Simulation summary

Zn2Al2S2Se3 (space group P-3m1) / HSE06+D3(BJ) / theoretical band gap 1.29 eV
C₇H₇N₅O₂S (space group P1̄), at 6 GPa / r2SCAN+D3(BJ) / volume per atom 8.4 Å^3/atom [measured: C7H7N5O2S (P-1) at ambient pressure: volume = 10.99 Å³/atom (296 K, diffraction)]
C₁₄H₁₂CoN₂O₁₀ (space group P1̄), at 4 GPa / rVV10 (remark: doubtful: it relaxed to a cell whose proportions differ from the given one's by over 8%) / net spin moment 0.01 μ_B/atom
B-tantalum pentoxide, +0.75% uniaxial strain along [100] / MACE-MPA-0 (machine-learned potential) / E_strain 0.496 meV/atom / tension-positive uniaxial stress 1.699 GPa
LaFeIrSi₂ (space group I4̄m2) / PBEsol+DMFT / largest screened d-shell local moment in the paramagnetic phase 0.291 μ_B / max. d-shell μ_inst 1.729 μ_B / QP mass enhancement 1.236
CdO (space group Fm-3m) / r2SCAN+rVV10 / volume per atom 13.0 Å^3/atom [measured: volume = 12.95 Å³/atom (diffraction)]
Cs₃TcO₄ (space group I4̄2m) / HSE06 (remark: doubtful) / hole effective mass (harmonic mean over directions) 7.462 m_0
SnSi5Ge6 (space group P3m1) / PET-OMat-S (machine-learned potential) / volume per atom 23.1 Å^3/atom
Co₂C (dicobalt carbide) (space group Pnnm) / WC / theoretical band gap 0.00 eV
Sc₂Pd₄ZnIn (space group C2/m), C2/m order / PBEsol / D(E) averaged from about 0.4 eV below to about 0.4 eV above EF 0.548 states/eV per atom / total-energy difference E − E(ordered R3̄m) -2.505 meV/atom
MgZn₅O₆ (space group C222), +1.6% biaxial strain in the (010) plane / revTPSS / theoretical band gap 0.95 eV
Hg8SeTe7 (space group Fmm2) / CAM-B3LYP (remark: doubtful: the run may have ended in a false, metastable or unconverged electronic or spin state) / theoretical band gap 0.70 eV
Ta₄Mo₂C₃ (space group P3m1), on the lattice of Ta4Cr2C3 / HSE06 / D(E) averaged from about 0.2 eV below to about 0.2 eV above EF 0.246 states/eV per atom / modulus of rigidity (Hill average) 193.5 GPa / Hill Young's modulus EH 496.3 GPa / stiffness matrix element C11 649.7 GPa / stiffness matrix element C12 222.6 GPa / stiffness matrix element C13 245.6 GPa
Na₂MgHgF₆ (space group R3) / PBEsol / formation energy from the elements -2.55 eV atom⁻¹
Nb₂Co (space group P3̄m1) / PBEsol / theoretical band gap 0.00 eV
Zn₅In₂Se₈ (space group I4̄m2), on the lattice of Zn5In2S8 / HSE06 / theoretical band gap 2.32 eV